C13, by material and method

matlockite-type BaClF (P4/nmm): calculated: DFT (PBEsol) 38.39 GPa; revPBE 27.1 GPa; PBE0 34.4 GPa; DFT (r2SCAN) 37.1 GPa; hybrid DFT (HSE06) 34.3 GPa | expt.: 31.9 GPa (sound velocities)
trigonal LaF3: calculated: DFT (r2SCAN) 63.2 GPa | expt.: 59 GPa (single crystal, 298 K)
C16 Zr2Ni: calculated: DFT (r2SCAN) 89 GPa; optB86b-vdW 94.2 GPa; DFT (LDA) 103 GPa; DFT (PBE) 88.2 GPa; optB88-vdW 93.3 GPa | expt.: 85.7 GPa (single crystal, 293 K)
beta-Sn (I41/amd): calculated: DFT (r2SCAN) 34.17 GPa; DFT (PBEsol) 33.58 GPa; DFT (LDA) 37.35 GPa; PET-OMAD-S (machine-learned potential) 30.63 GPa; MACE-MPA-0 (machine-learned potential) 26.65 GPa | expt.: 37.4 GPa (β, 301 K); 44 GPa (white tin, single crystal, 288 K)